## InCl2Br (space group C2/m, no. 12), +3% shear strain between [010] and [001]
HISS results
calculated band gap: 4.88 eV

## CdSn3O4 (space group Amm2), +2% biaxial strain in the (001) plane
vdW-DF2 results
volume: 21.3 Å³/atom

## VSTe (space group P3m1, no. 156), on the lattice of SnSTe
LDA results
density of states within about 0.2 eV of the Fermi level: 0.894 states/eV per atom
spin polarisation near the Fermi level: 77.41 %
largest spin moment on one atom: 1.356 μB

## In8Bi3P5 (space group I-4m2, no. 119)
r²SCAN results
density: 5.861 g/cm³
mean distance to the nearest neighbour: 2.645 Å
lattice constant a: 8.778 Å
lattice constant c: 12.51 Å
mean distance from P to its 4 nearest neighbours: 2.620 Å
mean distance from Bi to its 4 nearest neighbours: 2.831 Å

## η-AuSn4 (space group Ccce, no. 68), +1.6% uniaxial strain along [001]
r²SCAN results
remark: without LO-TO splitting
highest zone-center phonon frequency: 133 cm-1

## Cd2Zn2Se3Te (space group Cm)
r²SCAN results
mean electron effective mass: 0.10 m_e

## SrOBr (space group C2/m, no. 12)
mBEEF results
remark: doubtful: it includes the strain energy of another functional's geometry
formation energy: -2.30 eV/atom

## Ta5NbCN2 (space group P3m1)
r²SCAN results
remark: doubtful
density of states within about 0.2 eV of the Fermi level: 0.371 states/eV per atom

## Zr8Co2CuNi (space group P422, no. 89)
PBEsol results
formation energy: -0.26 eV/atom

## MoVFeAl (space group P4mm, no. 99)
SevenNet-0 (machine-learned potential) results
volume: 13.8 Å³/atom

## Pt8Ag (space group I4/mmm, no. 139)
WC results
density of states within about 0.4 eV of the Fermi level: 1.429 states/eV per atom

## GeSiC2 (space group R3m, no. 160)
PBEsol results
elastic constant C33: 491.3 GPa
elastic constant C44: 146.9 GPa
Poisson's ratio (Hill average): 0.177
Vickers hardness (empirical estimate): 25.28 GPa
longitudinal speed of sound in a polycrystal: 9.564 km/s
transverse speed of sound in a polycrystal: 5.993 km/s

## strontium metavanadate (SrV2O6) (space group C2/m, no. 12)
optB88-vdW results
volume: 13.2 Å³/atom
measured: SrV2O6 (Pnma): volume = 12.49 Å³/atom (diffraction)

## K2Li2HfSe4 (space group C2/m)
r²SCAN results
remark: doubtful
hole mass (harmonic mean over directions): 0.598 m_e

## YAuNi (space group Imma)
r²SCAN results
density: 10.62 g/cm³
mean distance to the nearest neighbour: 2.746 Å
lattice constant a: 5.276 Å
lattice constant b: 5.606 Å
lattice constant c: 7.288 Å
mean distance from the Au site to its 12 nearest neighbours: 2.909 Å

## SrPb5Te6 (space group C2/m, no. 12), +4.5% biaxial strain in the (010) plane, other dimensions held
PBEsol results
energy relative to the unstrained cell: 38.44 meV/atom
mean in-plane stress, positive in tension: 3.615 GPa